Computed values

crystal, space group, method, remark, energy of formation [eV per atom], experiment
Sr2TiSnO6, No. 87, r2SCAN meta-GGA, doubtful: it includes the strain energy of another functional's geometry, -3.0, -
Au2Ge, No. 227, GGA-PBEsol, -, 0.2, -
Tl2Te5, No. 87, DFT-LDA, -, 0.0, -
In4ScAlAs5N, No. 156, GGA-PBEsol, -, -0.2, -
Pt4GeSi, Pmn21, GGA-PBEsol, -, -0.5, -
TiSiC2, R3m, AM05, -, 0.0, -
W2MoSi6, C222, DFT-LDA, -, -0.4, -
hexagonal vanadium disilicide, -, GGA-PBE, -, -0.5, "formation enthalpy -112 kJ/mol (give or take 0.021, by high-temperature calorimetry)"